Computed values

According to DFT (PBEsol), GaAl2YN4 (Pmm2) has an atomic volume of 12.3 Å³/atom.

At the PET-OMat-S (machine-learned potential) level, ScCuRhSi2 (F222) shows an atomic volume of 15.2 Å³/atom.

At the HSE06 hybrid DFT level, In2S3 (R-3c) ((10-10)-plane biaxial strain: +0.5%) shows an atomic volume of 22.2 Å³/atom. As measured, unstrained In2S3 (R-3c) has a volume of 21.83 Å³/atom (diffraction).

At the r2SCAN0 level, InAl2Y3N6 (C2/m) shows an atomic volume of 12.4 Å³/atom.

At the r2SCAN meta-GGA level, La4Se5S (Pm) shows an atomic volume of 30.1 Å³/atom.

According to MS-B86bl, Au4Pt (I4/m) has an atomic volume of 16.6 Å³/atom.

According to PET-OMAD-S (machine-learned potential), IrSr2H5 (I4mm) has an atomic volume of 13.4 Å³/atom.

According to DFT (PBEsol), ZrSe2 (Pbca) has an atomic volume of 22.2 Å³/atom.

According to DFT (PBEsol), SnGe5 (P3m1) has an atomic volume of 24.8 Å³/atom.

According to DFT (PBEsol), MoHfC2 (R3m) has an atomic volume of 11.2 Å³/atom.

According to MACE-MPA-0 (machine-learned potential), Al8CoTi2 (P4/mmm) has an atomic volume of 15.3 Å³/atom.

According to WC, Hf3TaN (Pm-3m) has an atomic volume of 17.2 Å³/atom.

At the PET-OMAD-S+D3(BJ) (machine-learned potential) level, TiMgN2 (R-3m) (3 GPa) shows an atomic volume of 9.3 Å³/atom.

At the r2SCAN meta-GGA level, BeCd3Se4 (R3m) shows an atomic volume of 25.9 Å³/atom.

At the HSE06 hybrid DFT level, OsScNaH6 (F-43m) shows an atomic volume of 8.6 Å³/atom.

At the r2SCAN+rVV10 level, Cu5InTe (P4/mmm) shows an atomic volume of 15.6 Å³/atom.

At the r2SCAN meta-GGA level, TiGeSi2O8 (Immm) ((001)-plane biaxial strain: -0.8%) shows an atomic volume of 8.7 Å³/atom.

At the MACE-MPA-0 (machine-learned potential) level, SrBaK2I6 (R3) shows an atomic volume of 52.0 Å³/atom.

According to PET-OMAD-S (machine-learned potential), CrMoW2 (Fm-3m) has an atomic volume of 14.5 Å³/atom.

At the HSE06 hybrid DFT level, Rb2TeO3 (P321) (+0.75% biaxial strain in the (0001) plane) shows an atomic volume of 23.9 Å³/atom. When unstrained Rb2TeO3 (C2/m) is measured, the volume is 22.73 Å³/atom (diffraction).

At the optB88-vdW level, KPd2H (Fd-3m) shows an atomic volume of 17.5 Å³/atom.

At the r2SCAN meta-GGA level, Ca3MgPNI2 (Pm) shows an atomic volume of 25.1 Å³/atom.

According to DFT (PBEsol), TiTlAuAg2Se4 (P-42m) has an atomic volume of 27.1 Å³/atom.

According to r2SCAN meta-GGA, Ga2BP3 (Cmc21) (+0.75% uniaxial strain along [010]) has an atomic volume of 17.0 Å³/atom.

At the HSE06 hybrid DFT level, ScY2Zn (P4/mmm) shows an atomic volume of 26.5 Å³/atom.

At the HSEsol level, PdBi2 (C2/m) shows an atomic volume of 23.8 Å³/atom. As measured, PdBi2 (I4/mmm) has a volume of 24.46 Å³/atom (diffraction).

At the optPBE-vdW level, A15 RhNb3 (-0.5% axial strain in the [110] direction) shows an atomic volume of 17.3 Å³/atom. As measured, unstrained RhNb3 (Pm-3n) has a volume of 16.73 Å³/atom (diffraction).

At the DFT (PBEsol) level, AgTi2 (I4/mmm) shows an atomic volume of 16.6 Å³/atom.

At the SevenNet-l3i5 (machine-learned potential) level, ZnGeN2 (R-3m) shows an atomic volume of 10.0 Å³/atom. As measured, ZnGeN2 (Pna21) has a volume of 11.40 Å³/atom (diffraction).

According to DFT (PBEsol), SiGe4C (P3m1) (+0.75% uniaxial strain along [1-100]) has an atomic volume of 18.7 Å³/atom.

At the DFT (PBEsol) level, CuAuK2S2 (C2/m) shows an atomic volume of 28.6 Å³/atom.

At the N12 level, Cs2KIn2I5 (C2/m) shows an atomic volume of 49.4 Å³/atom.